{"formula": "CdSbAs", "sg": "P3m1", "xc": "RPA@r²SCAN", "enthalpy of formation [eV atom⁻¹]": 0.08}
{"formula": "K2SnPbF6", "sg": "Pm", "xc": "r²SCAN+D3(BJ)", "remark": "doubtful: it includes the strain energy of another functional's geometry", "mixing energy relative to KSnF3 and KPbF3 in the P21/m structure [meV atom⁻¹]": -0.185}
{"formula": "Ga6N5P", "sg": "P31m", "xc": "PET-MAD-S 1.6+D3(BJ) (machine-learned potential)", "elastic stiffness constant C44 [GPa]": 77.86, "Hill-averaged Poisson ratio": 0.266, "Vickers hardness (empirical model) [GPa]": 13.97, "polycrystalline longitudinal sound velocity [km s⁻¹]": 7.103, "polycrystalline shear wave velocity [km s⁻¹]": 4.008, "Debye characteristic temperature from elastic data [K]": 572.2}
{"formula": "La2Ni4AsPN2", "sg": "Amm2", "xc": "optB86b-vdW", "remark": "doubtful: it includes the strain energy of another functional's geometry", "enthalpy of formation [eV atom⁻¹]": -0.90}
{"formula": "bismuth selenide iodide (BiSeI)", "sg": "P6_3mc", "xc": "r²SCAN+D3(BJ)", "enthalpy of formation [eV atom⁻¹]": -0.61, "observed": "BiSeI (Pnma): formation enthalpy -103 kJ/mol (at 298 K, by electromotive force measurements)"}
{"formula": "SrCa3Hg2Ge2", "sg": "P-4m2", "xc": "DFT-LDA", "highest Γ-point phonon frequency of the simulation cell [cm^-1]": 206.7, "mixing energy relative to Sr2HgGe and Ca2HgGe in the Fm-3m structure [meV atom⁻¹]": 8.019}
{"formula": "ScGa2AlN4", "sg": "Pmm2", "xc": "r2SCAN meta-GGA", "remark": "without LO-TO splitting", "maximum zone-center phonon frequency (no LO-TO splitting) [cm^-1]": 732}
{"formula": "yttrium orthoscandate (YScO3)", "sg": "Imma", "case": "external pressure of 10 GPa", "xc": "DFT-LDA", "V/N [A^3/atom]": 11.4}
{"formula": "LiPdGa2", "sg": "Fm-3m", "xc": "GGA-PBEsol", "remark": "doubtful: two programs disagree under PBEsol", "intrinsic resistivity at 300 K [μΩ·cm]": 10.0}
{"formula": "Mg6TiO8", "sg": "Fm-3m", "case": "+1.5% uniaxial deformation along [001], cell otherwise fixed", "xc": "r2SCAN meta-GGA", "strain energy [meV atom⁻¹]": 1.735, "uniaxial stress (tension positive) [GPa]": 3.617}
{"formula": "Mg5Se4Te", "sg": "R3m", "xc": "r2SCAN meta-GGA", "V/N [A^3/atom]": 27.7}
{"formula": "Pd3Al", "sg": "R-3m", "xc": "TM", "V/N [A^3/atom]": 14.4}
{"formula": "Ag2ZnSe4", "sg": "I41/a", "xc": "GGA-PBEsol", "lowest Γ-point phonon frequency excluding acoustic modes (imaginary reported as negative) [cm^-1]": -32.02}
{"formula": "Hg3CdSe4", "sg": "R3m", "xc": "r2SCAN meta-GGA", "remark": "without LO-TO splitting", "maximum zone-center phonon frequency (no LO-TO splitting) [cm^-1]": 183}
{"formula": "Au3Pd", "sg": "Fmmm", "xc": "EAM (force field)", "V/N [A^3/atom]": 16.4}
{"formula": "TaNbBi2", "sg": "Pmm2", "case": "+2% biaxial strain in the (010) plane, other dimensions held", "xc": "GGA-PBEsol", "remark": "without LO-TO splitting", "maximum zone-center phonon frequency (no LO-TO splitting) [cm^-1]": 199}